{"formula": "HfZr₂Ni", "sg": "#63", "xc": "r2SCAN meta-GGA", "formation energy [eV per atom]": -0.23}
{"formula": "BaPd₅As₂", "sg": "#139", "xc": "r2SCAN meta-GGA", "net magnetic moment [μB per atom]": 0.00}
{"formula": "IrIn16Ga15Sb32", "sg": "Imm2", "xc": "r2SCAN+rVV10", "volume [Å³ per atom]": 31.4}
{"formula": "Bi₁₂SnO₂₀", "sg": "#197", "case": "Fe dopant on a Sn site (Fe_Sn)", "xc": "r2SCAN, against HSE06's band edges", "defect's donor level, below the conduction-band bottom [eV]": 2.22, "defect's acceptor level, above the valence-band top [eV]": 1.30, "defect's deepest level, from the nearer band edge [eV]": 1.30}
{"formula": "Co₄RuAl", "sg": "#12", "xc": "r2SCAN meta-GGA", "density [g/cm³]": 8.86, "cohesive energy [eV/atom]": 4.70}
{"formula": "YScSe₃", "sg": "#62", "xc": "r2SCAN meta-GGA", "formation energy [eV per atom]": -2.06}
{"formula": "HoCd(1 0 0)", "sg": "#221", "xc": "r2SCAN meta-GGA", "surface energy [J/m²]": 1.28}
{"formula": "Y₁₆NiRu₁₅O₄₈", "sg": "#2", "xc": "r2SCAN meta-GGA", "remark": "the magnetic order is undecided", "net magnetic moment [μB per atom]": 0.17}
{"formula": "Na₃Ca₂TaO₆", "sg": "#70", "xc": "HSE06 hybrid DFT", "volume [Å³ per atom]": 12.8, "experiment": "volume 12.81 Å³/atom (298 K, diffraction)"}
{"formula": "Lu4HfN5", "sg": "I4/mmm", "case": "(110) surface", "xc": "r2SCAN meta-GGA", "work function [eV]": 1.98}
{"formula": "Na₄UMo₄O₁₆", "sg": "#88", "xc": "HSE06 hybrid DFT", "calculated least direct gap [eV]": 2.99}
{"formula": "NbTeSe", "sg": "R3m", "xc": "r2SCAN+rVV10", "formation energy [eV per atom]": -0.77}
{"formula": "SrCaU₂O₈", "sg": "#166", "xc": "PBE0", "calculated band gap [eV]": 4.53}
{"formula": "BiAl(BO₃)₂", "sg": "#5", "xc": "DD-r2SCANH with spin-orbit coupling", "excess of the least direct gap over the band gap by DD-r2SCANH [eV]": 0.22}
{"formula": "alpha-BaAl₂Ge₂", "xc": "r2SCAN meta-GGA", "formation energy [eV per atom]": -0.49}
{"formula": "Ag₂InAlO₄", "sg": "#164", "case": "neutral vacant O site (Va_O), O-rich", "xc": "r2SCAN meta-GGA", "formation energy [eV]": 3.36}